First-principles data

1. BaCr2O5 (No. 59): r²SCAN volume 14.1 Å³ per atom
2. C13H10N4S5 (No. 5): r2SCAN+D3(BJ) hole mass (harmonic mean over directions) 1.086 m_e
3. RbKLiSb (No. 187): revTPSS hole mass (harmonic mean over directions) 0.664 m_e
4. Al2Se5 (No. 12): rVV10 volume 25.8 Å³ per atom
5. CsY2Br7 (No. 65): SevenNet-l3i5 (machine-learned potential) volume 37.6 Å³ per atom
6. CaP2O4 (No. 139): DSH theoretical band gap 2.35 eV
7. C7H5P (No. 7), at 1 GPa: HISS theoretical band gap 3.66 eV
8. UNi4In (No. 216): MGGAC net magnetic moment 0.26 μB per atom
9. Ga2AsTe (No. 194): rev-vdW-DF2 (remark: doubtful: it includes the strain energy of another functional's geometry) formation energy -0.13 eV per atom
10. BeGeN2 (No. 122): HSE06 theoretical band gap 4.49 eV [lab value: BeGeN2 (Pmc21): band gap 4.9 eV (powder, diffuse reflectance)]
11. Sc2ZnSb4 (No. 115), +1.6% biaxial strain in the (001) plane: GGA-PBEsol (remark: doubtful: the k-mesh, or the interpolation on it, may be too coarse) density of states within about 0.2 eV of the Fermi level 0.335 states/eV per atom
12. Au2InSb (P-1): GGA-PBEsol density of states within about 0.4 eV of the Fermi level 0.407 states/eV per atom, energy relative to the Pm order 2.608 meV/atom